Calculated properties

According to r2SCAN+rVV10, BaAl4Se7 (Pc) has a cohesive energy per atom of 4.30 eV per atom. In experiments on HfN (Fm-3m), the Debye temperature is 421 K (calorimetric). At the vdW-DF-cx level, δ-HfN shows a sound velocity, longitudinal of 6.05 km/s, a transverse speed of sound of 3.43 km/s and a Debye temperature of 495 K. Measurements on CuBr (F-43m) find a highest zone-centre phonon of 135 cm⁻¹ (77 K, inelastic neutron scattering). At the vdW-DF-cx level, zincblende CuBr (remark: without LO-TO splitting) shows an ω_max(Γ) of 139 1/cm. In experiments on SiC (F-43m), the volume is 10.35 Å³/atom (diffraction). At the PBE+D3 level, 3C-SiC (F-43m) shows an average volume per atom of 10.3 A^3/atom. Experiment gives CdGa2S4 (I-4) a = 5.577, c = 10.08 Å (defect chalcopyrite, 298 K). According to OFR2, defect chalcopyrite CdGa2S4 (I-4) has a cell parameter a of 5.540 Å and a c-axis lattice parameter of 10.170 Å. At the BLYP level, Ba3Gd2P4S16 (Pbcn) (remark: in its own antiferromagnetic order) shows a net spin moment of 0.00 Bohr magnetons per atom. Measurements on KBiSe2 (alloy, Fm-3m) find a band gap of 0.84 eV (diffuse reflectance). According to r2SCAN0, KBiSe2 (R-3m) has a theoretical E_g^dir of 2.94 eV. According to PBE+D3, Be3Mn4Si3O12S (P-43n) (remark: D3 may have made this false) has a G_iso of 41.9 GPa, an effective isotropic Young modulus Y of 112 GPa, a ν_iso of 0.339, an elastic stiffness constant C11 of 159 GPa, an elastic stiffness constant C12 of 95.3 GPa and an elastic stiffness constant C13 of 95.3 GPa.